Simulation summary

wurtzite CdTe (10-10) (space group P6_3mc), film thickness 12.1 Å | HSE06@PBE | calculated band-gap energy: 1.82 eV; vs lab value: CdTe (P63mc): band gap 1.47 eV (film, UV-Vis absorption)
MoGe (space group P213), (001) surface, 7.4 Å film | PBE | workfunction: 4.02 eV
cubic SrTiO3, nitrogen dopant on an oxygen site, substitution level 1/24 | PBE | M_tot per cell: 1 μB | maximum local spin moment: 0.468 μB
InAl2N3 (space group Cm), C substituting for N (site 2 of 6), 1 in 18 | PBE0+D3(BJ) | M_tot per cell: 1 μB | maximum local spin moment: 0.355 μB
CuAl (11-20) (space group R-3m), film thickness 6.9 Å | PBEsol (remark: doubtful) | mean density of states in a window of roughly ±0.2 eV centred on E_F: 0.355 states/eV per atom
ordered GaSb0.25As0.75 (space group P-43m) | PET-OMat-S (machine-learned potential) | atomic volume: 25.4 Å3/atom
zinc-blende AlN (1 1 0), film thickness 7.7 Å | PET-MAD-S 1.6 (machine-learned potential) | surface energy σ: 2.50 J m-2
Ga2NAs (1 0 0) (space group Pmn2_1), film thickness 3.6 Å | PBEsol+D3(BJ) (remark: doubtful: it includes the strain energy of another functional's geometry) | surface energy σ: 0.91 J m-2
InGaAsSb (space group P3m1) | PET-MAD-S 1.6 (machine-learned potential) (remark: doubtful: the cell and its end members may not have kept one structure) | enthalpy of mixing ΔH_mix from the P3m1 end members Ga2AsSb and In2AsSb: 66.99 meV atom⁻¹
PbGeC2 (space group P-4m2), neutral H interstitial, 32-atom cell, from the pure elements | PBEsol | defect formation enthalpy ΔH_f: 1.22 eV
Mn3Sn (0001) (space group P6_3/mmc), film thickness 8.5 Å | PBEsol | surface energy σ: 1.90 J m-2
Al8As2PN5 (space group C222), well-separated dopants | PBE | shortest P···P pair distance d_min: 4.858 Å
rock-salt VC (space group Fm-3m), phosphorus dopant on a carbon site, substitution level 1/16 | PW91 (remark: doubtful: it includes the strain energy of another functional's geometry) | ΔE_sub: 1.20 eV
ordered GaAs0.5Sb0.5 (space group R3m) | r2SCAN | mean density of states in a window of roughly ±0.4 eV centred on E_F: 0.034 states/eV per atom
Mo3AlC2 (space group P63/mmc) | PET-MAD-S 1.6 (machine-learned potential) | formation energy from the elements: -0.11 eV/atom
ordered SnS0.5Se0.5 (1 0 0) (space group Pmn2_1), film thickness 8.2 Å | HSE06@PBE | calculated lowest direct band-gap energy E_dir: 1.570 eV
SrCrO4 (space group P2_1/c) | PBEsol | minimum interatomic distance: 1.639 Å
InGaAl4B2P8 (space group Pm) | PBEsol (remark: doubtful: it includes the strain energy of another functional's geometry) | formation energy from the elements: -0.30 eV/atom
Si-I | HSE06 | calculated band-gap energy: 1.16 eV; vs lab value: band gap 1.12 eV (adamantine, 300 K)
L12 HfRh3 (1 1 1), film thickness 4.5 Å | PBE | mean nearest-neighbour (NN) spacing: 2.655 Å | slab thickness between the outermost nuclei: 2.144 Å | minimum interatomic distance: 2.655 Å
rutile TiO2 (1 0 0) (space group P4_2/mnm), film thickness 4.6 Å | PBEsol | E_vac − E_CBM: 4.72 eV; vs lab value: TiO2 (rutile, P42/mnm): electron affinity 3.9 eV (approximate)
Cu3Au-type La3In (1 1 1), film thickness 11.7 Å | PBE | surface energy σ: 0.74 J m-2
AlBAsSb (space group R3m) | rSCAN | mean density of states in a window of roughly ±0.4 eV centred on E_F: 0.138 states/eV per atom
In3AsSb2 (space group P3m1), magnesium dopant on an indium site (next to 1 As and 3 Sb), substitution level 1/12 | PBE (remark: doubtful: it includes the strain energy of another functional's geometry) | ΔE_sub: -0.02 eV